According to PBEsol, HgPbSe<sub>2</sub> [P-4m2] (remark: doubtful: the gap is so narrow that the bands may be crossed or inverted) has a theoretical E<sub>g</sub> of 0.07 eV. According to PBEsol+D3(BJ), Li<sub>2</sub>MgCdF<sub>6</sub> [P4/mmm] (remark: doubtful: it includes the strain energy of another functional's geometry) has a formation energy from the elements of -2.54 eV per atom. At the MACE-MPA-0 (machine-learned potential) level, TiTa<sub>2</sub>Fe<sub>3</sub> [P4/mmm] shows a formation energy from the elements of -0.23 eV per atom. According to r2SCAN, NaBaHgBi [F-43m] (biaxially strained by +1.5% in the (111) plane, cell otherwise fixed) (remark: doubtful) has a harmonic average of the effective mass of holes over crystal directions of 1.117 m_0. According to rVV10, VSn<sub>2</sub>PtSe<sub>8</sub> [P3m1] has a cell volume per atom of 24.3 Å3/atom. At the LDA level, silicon [Ia-3] (uniaxially strained by +3% along [110]) shows a cell volume per atom of 18.0 Å3/atom. Experimentally, unstrained Si (Ia-3) has a volume of 18.26 Å³/atom (diffraction). At the PBEsol level, SC16 gallium arsenide [Pa-3] shows an arithmetic mean of the Voigt and Reuss shear moduli of 44.14 GPa, a Young's modulus E in the Hill approximation of 109.0 GPa, an elastic stiffness coefficient c<sub>11</sub> of 123.8 GPa, an elastic stiffness coefficient c<sub>12</sub> of 40.56 GPa, an elastic stiffness coefficient c<sub>44</sub> of 45.92 GPa and a Vickers hardness (empirical model) of 6.665 GPa. Experimentally, GaAs (F-43m) has a Young's modulus of 117 GPa and a Knoop hardness of 731 kgf/mm² (298 K). Experimentally, GaAs (phase not stated) has a shear modulus of 46.6 GPa (isotropic average). According to SevenNet-0 (machine-learned potential), Ti<sub>6</sub>In<sub>2</sub>O [Fm-3m] has a longitudinal sound velocity v<sub>l</sub> (polycrystalline) of 5.533 km s⁻¹, a transverse sound velocity v<sub>t</sub> of the polycrystalline aggregate of 2.181 km s⁻¹ and a Debye temperature from elastic constants of 290.9 K. At the r2SCAN level, Zr<sub>4</sub>NO [I4<sub>1</sub>md] (-3% [001] uniaxial strain, lateral dimensions fixed) shows an avg. NN distance r<sub>NN</sub> of 2.234 Å, a shortest N–X distance (X in the first shell) of 2.232 Å and a maximum first-shell bond length around nitrogen of 2.248 Å. According to AM05, MnCo<sub>3</sub>Al<sub>2</sub> [P-3m1] (uniaxially strained by +3% along [0001]) has a magnetic moment per atom of 0.68 μB/atom. At the HSE06 level, Cd4ZnO5 [R3m] (at 4 GPa) shows a theoretical minimum direct energy gap of 1.049 eV and a median photon energy of the optical transitions of 5.060 eV. In experiments on Cd0.8Zn0.2O (alloy, Fm-3m), the optical gap is 2.52 eV (film, Optical gap). At the r2SCAN+D3(BJ) level, C<sub>6</sub>H<sub>6</sub>AlIO<sub>2</sub> [P-1] (under 0.5 GPa pressure) (remark: doubtful) shows a harmonic average of the effective mass of holes over crystal directions of 2.373 m_0.